Calculated properties

GGA-PBEsol run on AlIn5P6 (Pm, no. 6) finished: volume = 24.5 Å^3/atom
MACE-MPA-0 (machine-learned potential) run on BaCu2HfSe4 (I222, no. 23), (010) slab, 11.5 Å thick finished: surface energy σ = 0.13 J m⁻²
PET-OMat-S (machine-learned potential) run on IrNiZr (Imma, no. 74) (remark: doubtful: the cell and its end members may not have kept one structure) finished: E_mix (ref. ZrNi2 and ZrIr2, both Fd-3m) = -84.29 meV atom⁻¹
r²SCAN run on Ni3Sn2 (C2/m, no. 12), As substitutional on Sn (6-fold site), 1-in-12 replacement finished: a-axis lattice constant = 9.031 Å, lattice constant b = 5.213 Å, c = 7.128 Å, doped-site bond distance d_avg, averaged over the 6 nearest neighbours = 2.497 Å, relative change in mean atomic volume = -1.156 %
HSE run on Ge3In2N8Zn3 (Cmm2, no. 35), O substitutional on N (next to 1 In and 3 Zn), 1-in-16 replacement finished: average DOS within approximately ±0.4 eV of the Fermi level = 0.065 states/eV per atom
HISS run on Cd4ZnO5 (R3m) finished: calculated largest energy gap near the Fermi level = 1.892 eV, calculated ε(lowest unoccupied) − ε(highest occupied) = 1.892 eV; vs experimental value: Cd0.8Zn0.2O (alloy, Fm-3m): optical gap = 2.52 eV (film, Optical gap)
GGA-PBEsol run on CsNaPo (P4/nmm, no. 129) finished: volume = 41.6 Å^3/atom
HSE run on Ag2Br2Cl3Cs3 (I4/mmm, no. 139), (100) slab, 7.7 Å thick finished: calculated electronic band gap = 3.51 eV
CAM-B3LYP run on Al6C3N2 (R-3m), Rh substituting for Al (next to 1 N), 1 in 24 (remark: doubtful: the moment doesn't fit the electron count, so bands are partly filled on this k-mesh) finished: calculated largest energy gap near the Fermi level = 1.856 eV, calculated ε(lowest unoccupied) − ε(highest occupied) = 0.000 eV, net spin magnetization integrated over the cell = 1 μ_B, largest on-site spin moment = 0.556 μ_B
HSE run on Pb3CdTe4 (R-3m), (11-20) surface, 9.0 Å film finished: surface energy σ = 0.16 J m⁻²
LDA run on AgHgNb3 (Fmm2, no. 42) finished: average DOS within approximately ±0.4 eV of the Fermi level = 0.627 states/eV per atom
SOGGA run on GaGeLaZn2 (Cmme, no. 67), Sb substitutional on Ge, 1-in-6 replacement finished: average DOS within approximately ±0.4 eV of the Fermi level = 0.305 states/eV per atom
LDA run on BrCl2RbSr (P4/mbm, no. 127), (101) slab, 9.4 Å thick (remark: doubtful: it includes the strain energy of another functional's geometry) finished: surface energy σ = 0.35 J m⁻²
PET-MAD-S 1.6 (machine-learned potential) run on Ag12Ga3Pt (Im-3m, no. 229) finished: GH = 21.62 GPa, Young's modulus E in the Hill approximation = 59.55 GPa, frequency of the highest optical mode at Γ in the computed cell = 157.8 1/cm, E_mix (ref. PtAg3 and GaAg3, both Pm-3m) = 3.927 meV atom⁻¹, ν (Hill average) = 0.377, longitudinal wave velocity of the polycrystalline aggregate = 3.245 km/s
r²SCAN run on BaCaOSb2Sr2 (I4mm, no. 107), (100) slab, 7.4 Å thick finished: surface energy σ = 0.77 J m⁻²
r²SCAN run on InIr (C2/m, no. 12), (010) slab, 8.9 Å thick finished: mean distance to the closest neighbouring atom = 2.702 Å, z_max − z_min of the slab's atomic positions = 7.306 Å, separation of the closest pair of atoms = 2.671 Å
r²SCAN run on Fe5GaIr3Ni3 (C2, no. 5) finished: average DOS within approximately ±0.4 eV of the Fermi level = 0.641 states/eV per atom, spin polarization near EF = -54.61 %, largest on-site spin moment = 3.249 μ_B
HISS run on In2Pd9Y (P4/mmm, no. 123), neutral Pd vacancy (site 2 of 4), 24-atom simulation cell finished: average DOS within approximately ±0.4 eV of the Fermi level = 0.282 states/eV per atom
GGA-PBEsol run on C2SbSc4Te (P-6m2, no. 187), neutral Te vacancy, 32-atom simulation cell finished: average DOS within approximately ±0.4 eV of the Fermi level = 0.423 states/eV per atom
r²SCAN+D3(BJ) run on F2O6P2Te (P-3, no. 147), neutral O self-interstitial, 33-atom host supercell, chemical potentials taken from the elemental phases finished: energy of formation = 1.23 eV
HSE06+D3(BJ) run on PtS3Se3Sn2 (P3m1, no. 156), Ga substitutional on Sn (site 1 of 2), 25% Ga doping finished: calculated ε(lowest unoccupied) − ε(highest occupied) = 0.000 eV, net spin magnetization integrated over the cell = 1 μ_B, largest on-site spin moment = 0.567 μ_B
MACE-MPA-0 (machine-learned potential) run on Co3NiPd4 (P-6m2, no. 187) finished: elastic stiffness coefficient c44 = 53.52 GPa, ν (Hill average) = 0.333
GGA-PBEsol run on Al4As6GaIn (Cm, no. 8), neutral As vacancy (site 1 of 6), 36-atom host supercell, chemical potentials taken from the elemental phases finished: energy of formation = 3.66 eV
r²SCAN+D3(BJ)-ATM run on Mo3ReS6Se2 (Imm2, no. 44), vanadium substitutional on Mo (next to 6 S), 1-in-6 replacement finished: average DOS within approximately ±0.4 eV of the Fermi level = 0.244 states/eV per atom
r²SCAN run on C2Ni5Pd (C2, no. 5) finished: volume = 10.2 Å^3/atom
r²SCAN run on In5S2SeTe2 (C2/m, no. 12) finished: average DOS within approximately ±0.4 eV of the Fermi level = 0.383 states/eV per atom
optB88-vdW run on NbSi6Ta3V6 (Amm2, no. 38) (remark: doubtful: it includes the strain energy of another functional's geometry) finished: formation energy = -0.50 eV/atom
GGA-PBEsol run on LiO6Si2V (C2/c, no. 15), (001) slab, 7.4 Å thick finished: surface energy σ = 1.30 J m⁻²
rVV10 run on BeCl6SbTl (P3, no. 143), atomically thin sheet, 1-layer (remark: doubtful) finished: E_vac − E_VBM = 4.83 eV
HSEsol run on GaNiZr4 (I422, no. 97), neutral Ga antisite on the Ni site, 24-atom simulation cell finished: average DOS within approximately ±0.4 eV of the Fermi level = 0.845 states/eV per atom
HSE12s run on SrPtH4 (Immm) finished: calculated largest energy gap near the Fermi level = 2.469 eV, calculated ε(lowest unoccupied) − ε(highest occupied) = 2.469 eV
LDA run on TiNiGe (Pnma), (010) surface, 7.4 Å film (remark: doubtful: it includes the strain energy of another functional's geometry) finished: surface energy σ = 2.75 J m⁻²